Simulation summary

Experimentally, MoO3 (Pnma) has an electron affinity of 6.4 eV.
Task: estimate the HSE06@PBE result for a 2D sheet of α-molybdenum trioxide in Pnma, orthorhombic (2 monolayers).
Answer: EA 6.30 eV

Q: What does DFT (PBE) give for WMoC (100) in I-4m2, tetragonal (8.6 Å thin film)?
A: The surface energy γ is 2.23 J/m2.

Task: estimate the PET-MAD-S 1.6 (machine-learned potential) result for GST in Cm, monoclinic.
Answer: V/N 31.8 Å3/atom

Q: What does r2SCAN+D3(BJ) give for Sb on the Sn site in TiSnS2Te2 in P3m1, trigonal (substituted fraction x = 1/4)?
A: The substitutional energy is 0.63 eV.

In the lab, undoped MgSiP2 (I-42d) shows a band gap of 2.2 eV.
Task: estimate the r2SCAN meta-GGA result for a neutral P monovacancy in chalcopyrite magnesium silicon phosphide in I-42d, tetragonal (supercell of 32 atoms).
Answer: computed largest energy gap near the Fermi level 0.348 eV and computed E_LUMO − E_HOMO 0.116 eV

Task: estimate the PET-OMat-S (machine-learned potential) result for VCr3B3C in Amm2, orthorhombic (remark: without LO-TO splitting).
Answer: top zone-centre optical mode 834 1/cm

Q: What does DFT-LDA give for Cd3SeTe2 in Imm2, orthorhombic (remark: doubtful: it includes the strain energy of another functional's geometry)?
A: The formation energy from the elements is -0.39 eV atom⁻¹.

Q: What does DFT (PBE) give for L12 Fe3Pd (111) in Pm-3m, cubic (8.6 Å thin film)?
A: The electronic DOS in a window of about ±0.2 eV centered on the Fermi energy is 1.210 states/eV per atom, the spin polarization around the Fermi energy is -78.49 % and the maximum atom-resolved spin moment is 2.905 μB.